First-principles data

Bi$_{4}$Se$_{3}$STe$_{2}$ (Pm) by r²SCAN (remark: doubtful: it includes the strain energy of another functional's geometry) -> ΔH$_{f}$ -0.33 eV/atom
chalcopyrite-type zinc tin antimonide by SevenNet-0+D3(BJ) (machine-learned potential) -> V/N 31.3 Å³ per atom
Zn$_{2}$SnTl$_{2}$Te$_{4}$ (C2/m) by HISS -> calculated band-gap energy 0.97 eV
Ga$_{2}$TeSe (P$\bar{6}$m2), -2.4% uniaxial strain along [11-20] by HSE06+D3 -> calculated band-gap energy 1.23 eV [expt.: GaTe0.5Se0.5 (alloy, monoclinic, C2/m): band gap 1.8 eV (nanostructure, photoluminescence)]
MgBa$_{2}$Cl$_{6}$ (P$\bar{6}$2m) by PET-OMat-S (machine-learned potential) -> lowest zone-center optical phonon frequency (negative if imaginary) -56.14 cm⁻¹
Tl$_{4}$As$_{3}$Bi (P$\bar{4}$3m) by r²SCAN -> crystallographic density D$_{x}$ 7.809 g/cc, average nearest-neighbor distance 2.767 Å, unit-cell parameter a 6.432 Å, average of the 4 shortest interatomic distances from the Tl site 2.787 Å
PdAuCa$_{2}$ (P4/mmm) by HSE06 -> C13 36.05 GPa, C33 87.37 GPa, C44 25.43 GPa, Poisson's ratio from the Hill-averaged bulk and shear moduli 0.293, v$_{L}$ (polycrystal) 3.529 km s⁻¹, aggregate shear-wave velocity V$_{S}$ 1.909 km s⁻¹
gallium vanadate (I$\bar{4}$) by HSEsol -> calculated band-gap energy 5.03 eV
AuAl (P213) by r²SCAN -> calculated band-gap energy 0.00 eV [expt.: AuAl (monoclinic B31, P21/m): band gap 0 eV (metallic, no gap)]
PbCoFeCr (F$\bar{4}$3m) by PET-OMat-S (machine-learned potential) (remark: without LO-TO splitting) -> ω$_{max}$(Γ) 214 cm⁻¹
AlNbZrC (P$\bar{6}$m2) by HISS -> V/N 15.5 Å³ per atom
RbCs$_{3}$S$_{2}$ (P$\bar{4}$m2), at 0.5 GPa by LDA (VWN) -> calculated band-gap energy 1.66 eV
Rb2TeO4 (I4/mmm) by PBEsol (remark: without LO-TO splitting) -> ω$_{max}$(Γ) 708 cm⁻¹
Hf3Pt2SSe9 (P3m1) by r²SCAN+rVV10 (remark: without LO-TO splitting) -> ω$_{max}$(Γ) 306 cm⁻¹
MoSi2-type Au$_{2}$Al by r²SCAN -> lowest zone-center optical phonon frequency (negative if imaginary) 86.76 cm⁻¹
MgBaS$_{2}$ (Pmmn) by r²SCAN -> conduction-band effective mass 0.49 m₀
TlRbTe (R3m) by LDA -> calculated band-gap energy 1.26 eV
Hf$_{3}$Te$_{2}$ (I4/mmm) by r²SCAN+D3(BJ) -> electronic DOS in a window of about ±0.2 eV centered on the Fermi energy 0.434 states/eV per atom
HgAu$_{2}$GeTe$_{4}$ (I$\bar{4}$2m), +1% uniaxial strain along [100], other dimensions held by PET-MAD-S 1.6 (machine-learned potential) -> strain energy E$_{s}$ 0.537 meV/atom, axial stress under uniaxial loading (tensile positive) 0.557 GPa
MoZrN (P4/nmm), at 4 GPa by optB88-vdW -> V/N 13.4 Å³ per atom
Bi$_{6}$Ca$_{3}$Sr (C2) by PBEsol -> ΔH$_{f}$ -0.67 eV/atom
Ga6PSb5 (Pmm2) by PET-OMat-S (machine-learned potential) -> incompressibility 47 GPa
GeSi$_{2}$ (Imma), at 6 GPa by PET-OMat-S (machine-learned potential) -> V/N 20.0 Å³ per atom
SrCs$_{2}$I$_{3}$Cl (Immm) by r²SCAN (remark: doubtful) -> direction-averaged hole mass m$_{h}$ (harmonic mean) 1.896 m₀
PuCs$_{2}$Br$_{6}$ (P$\bar{3}$m1) by PBEsol -> Voigt–Reuss–Hill shear modulus 5.15 GPa, Young's modulus (Voigt–Reuss–Hill average) 13.46 GPa, C11 24.53 GPa, C12 8.99 GPa, C13 5.53 GPa, C33 18.00 GPa
Ag$_{5}$Fe$_{4}$ (I4/mmm) by r²SCAN -> V/N 15.3 Å³ per atom
SnMoS$_{2}$Se$_{2}$ (Pm) by rVV10 -> incompressibility 35 GPa
MgHgCd$_{2}$Se$_{4}$ (Pmm2) by HSE06 -> crystallographic density D$_{x}$ 5.591 g/cc, average nearest-neighbor distance 2.622 Å, unit-cell parameter a 4.325 Å, cell parameter along the b axis 8.617 Å, c-axis lattice parameter 6.100 Å, average of the 4 shortest interatomic distances from the Se site 2.644 Å
Zr$_{4}$TiS$_{3}$Se$_{7}$ (P3m1) by HSE06+D3(BJ) -> calculated band-gap energy 0.52 eV
Sn2TaNbO7 (Cm), +2% uniaxial strain along [001] by PBEsol -> strain energy E$_{s}$ 1.459 meV/atom, axial stress under uniaxial loading (tensile positive) 1.618 GPa
Ca$_{4}$P$_{2}$ClBr (P2/m), on the lattice of Sr4P2ClBr by GAM (remark: without LO-TO splitting) -> ω$_{max}$(Γ) 253 cm⁻¹
SnSr$_{2}$O$_{2}$Se$_{2}$ (C2/m) by SevenNet-l3i5 (machine-learned potential) -> ΔH$_{f}$ -1.85 eV/atom